Computed values

Q: What does our DFT code (PBEsol) give for GaN: GaN with 1 O added, and 1 Ga and 1 N removed, in charge state −1, structure 609cf9?
A: The energy relative to the initial configuration is -1.23 eV.

Task: estimate the r2SCAN, with faces that a learned potential relaxed and DFT didn't result for Cu2Sb-type manganese aluminum germanide.
Answer: energy of formation of a 5 nm nanocrystal based on surface slabs optimised with an ML potential instead of DFT -0.019 eV per atom

Q: What does VASP (PBE) give for 4-nm-thick Al5Ga12In19N36 containing Li–O pairs?
A: The energy of the defect level above the VB edge is 0.2820 eV, the log₁₀ τ_SRH is -4.85 s and the η_int at 1000 A/cm² is 39.1 %.

Task: estimate the DFT code (PBEsol) result for Si: silicon with 3 H added, structure 08529d.
Answer: energy relative to the initial configuration -0.15 eV

Task: estimate the r2SCAN+rVV10 result for Na3InCl6 (P-31c).
Answer: atomic volume 24.9 Å³ per atom

In the lab, K2CuVSe4 (Fddd) shows a volume of 27.39 Å³/atom (293 K, diffraction).
Task: estimate the r2SCAN+rVV10 result for K2CuVSe4 (Fddd).
Answer: atomic volume 26.7 Å³ per atom

Task: estimate the r²SCAN result for Ti2CP2 (R-3m).
Answer: atomic volume 13.7 Å³ per atom

Q: What does r²SCAN give for Ba2PdO3 (Immm)?
A: The calculated energy band gap is 0.29 eV.

Task: estimate the GGA-PBE result for Cs2Pt2Pb (Immm).
Answer: atomic volume 34.5 Å³ per atom

Task: estimate the VASP (PBEsol with hybrid band edges) result for GaAs doped to 10^19.9 cm⁻³ with zinc, grown at 900 °C in 10^−1 bar of hydrogen with the anion chemical potential a fraction 0.65 of the way from the anion-poor to the anion-rich limit, and subsequently annealed at 400 °C.
Answer: log10 of the hole concentration in cm⁻³ 19.89, acceptor level E_A 0.0223 eV, decimal logarithm of the solubility in atoms per cubic centimetre 20.34 and μ − μ_sat -0.173 eV

Q: What does r2SCAN+rVV10 give for Tl2CdO2Cl4 (C2/m)?
A: The magnetization M is 0.00 μB per atom.

Task: estimate the r²SCAN result for CuTiN2 (P63/mmc).
Answer: atomic volume 11.5 Å³ per atom

Task: estimate the VASP (PBE, rigid bands) result for H|Si3|NC at +1.5% strain with 12×10¹² holes per cm².
Answer: Stark-induced change in the band gap -41 meV, gate bias (V_G) -1.20 V and capacitance-equivalent thickness (CET) 1.76 nm

Task: estimate the r²SCAN result for a (101)-oriented ErPt2Si2 surface (I4/mmm).
Answer: E_vac − E_F 3.57 eV

Task: estimate the GGA-PBEsol result for Mg3Zn4Ge4TeO18 (P3).
Answer: ΔE_f -1.82 eV per atom

Task: estimate the r2SCAN+rVV10 result for the (10-14) surface of PbMg(BO3)2 (R-3).
Answer: ionisation energy I at the semilocal level 7.97 eV and electron affinity at the semilocal level 5.39 eV